the (11-20) Ru₂CoCu surface in #187 (5.2-Å-thick slab) was studied in HSE06, where its calculated electronic band gap equals 0.00 eV.
Within HSE06@PBE, the (001) In₂O₃ surface in #12 (19.8-Å-thick slab) is found to have a calculated electronic band gap of 2.30 eV. When bulk In2O3 (bixbyite) is measured, the band gap is 2.9 eV (direct, dipole-forbidden).
PbAt₂ in #166 was studied in r2SCAN+rVV10, where its calculated electronic band gap equals 1.86 eV.
The (11-20) surface of Ti4GaC2S in P-6m2 (7.8 Å film) was studied in HSE06, where its calculated electronic band gap equals 0.00 eV.
RbK₂OCl in #127 was studied in HSE06, where its calculated electronic band gap equals 2.11 eV.
A (10-11) thin film of Cr₂Rh₂C (thickness: approx. 9 Å, indexing: ordered cell, substitution: Mo for outermost Cr) was studied in r²SCAN, where its calculated electronic band gap equals 0.00 eV.
Within HSE06, Ti₄ZnGeC₂ in #187 is found to have a calculated electronic band gap of 0.00 eV.
Within HSE12, the (100) KNa₂P surface in #59 (14.7-Å-thick slab) is found to have a calculated electronic band gap of 0.86 eV.
the (010) Ir₂MnTe₆ surface in #12 (7.9-Å-thick slab) was studied in HSE06, where its calculated electronic band gap equals 0.00 eV.
Within rSCAN, the (100) surface of KH2MnPO5 in Pmn21 (11.3 Å film) (remark: not the ground state) is found to have a calculated electronic band gap of 2.91 eV.
Within PBEsol+D3(BJ), the (11-20) ordered Mg₀.₄Cd₀.₆S surface in #166 (3.8-Å-thick slab) is found to have a calculated electronic band gap of 1.54 eV.
Within sX-LDA, the (010) ordered MgS₀.₂Se₀.₈ surface in #71 (10.8-Å-thick slab) is found to have a calculated electronic band gap of 2.31 eV.
Within evGW0@r2SCAN, CuZn₂BSe₄ in #5 is found to have a calculated electronic band gap of 2.00 eV.
Within HSE06, the (110) SrAuBi surface in #216 (10.0-Å-thick slab) (remark: doubtful) is found to have a calculated electronic band gap of 0.29 eV.
Within HSE06, the (110) Sc₄RuAg₃ surface in #123 (11.5-Å-thick slab) is found to have a calculated electronic band gap of 0.00 eV.
CdGdPd₂ in #225 was studied in PBEsol, where its calculated electronic band gap equals 0.00 eV.
Within v2-sregTM, the (100) CeRuSi₃ surface in #107 (10.4-Å-thick slab) is found to have a calculated electronic band gap of 0.00 eV. Measurements on bulk CeRuSi3 (I4mm) find a band gap of 0 eV (a metal, no gap).
the (010) ZrPdSn surface in #62 (6.8-Å-thick slab) was studied in HSE06, where its calculated electronic band gap equals 0.00 eV.
the (100) ordered Ga₀.₈Al₀.₂As surface in #44 (4.0-Å-thick slab) was studied in optB88-vdW, where its calculated electronic band gap equals 1.79 eV. When Ga0.8Al0.2As (alloy, F-43m) is measured, the band gap is 1.76 eV (film, low temperature, -400 mV bias, photocurrent onset).
Ir₂CoPt in #160 was studied in HSE06, where its calculated electronic band gap equals 0.00 eV.
Within HSE06, the (010) surface of Hg3Zn2Te5 in Imm2 (11.2 Å film) is found to have a calculated electronic band gap of 1.53 eV.
the (100) SrAg₄Ge₂ surface in #65 (4.4-Å-thick slab) was studied in HSE06, where its calculated electronic band gap equals 0.00 eV.
ordered Sr₀.₅Ca₀.₅PbTe₂ in #10 was studied in r2SCAN0, where its calculated electronic band gap equals 2.93 eV.
Within LDA, CaMnF6 in C2/m is found to have a calculated electronic band gap of 2.35 eV.
Within SOGGA11, SrZrF₆ in #225 is found to have a calculated electronic band gap of 5.97 eV.
the (10-11) AlB2-type MgB₂ surface in #191 (6.3-Å-thick slab) was studied in HSEsol, where its calculated electronic band gap equals 0.00 eV. In the lab, bulk MgB2 (P6/mmm) shows a band gap of 0 eV (a metal, no gap).
The (100) surface of LaSe2 in Immm (8.6 Å film) was studied in HSE06, where its calculated electronic band gap equals 1.58 eV. Experiment gives LaSe2 (P21/c) a band gap of 1.06 eV (film, optical transmission).
Within HSE12s, Pt₄Ni₃PdAu₄Ga₄ in #107 is found to have a calculated electronic band gap of 0.00 eV.
the (010) LaPTe surface in #62 (4.0-Å-thick slab) was studied in HSE06, where its calculated electronic band gap equals 1.19 eV.
Within HSE06, stannite-type Cu₂HgSnS₄ is found to have a calculated electronic band gap of 0.85 eV. In experiments on it, the band gap is 0.83 eV (powder, UV/Vis/NIR diffuse reflectance).
Within r2SCAN+rVV10, a 2D sheet of HfSnPtS₆ in #149 (1 ML) is found to have a calculated electronic band gap of 1.94 eV.
Within HISS, the (0001) Ba₂Sr₇ surface in #164 (12.3-Å-thick slab) is found to have a calculated electronic band gap of 0.00 eV.